| compound | functional | atomic volume [Å³ per atom] | experiment |
|---|---|---|---|
| CaBe2Ge2-type YIr2Si2 | GGA-PBEsol | 16 | volume = 16.12 Å³/atom (293 K, diffraction) |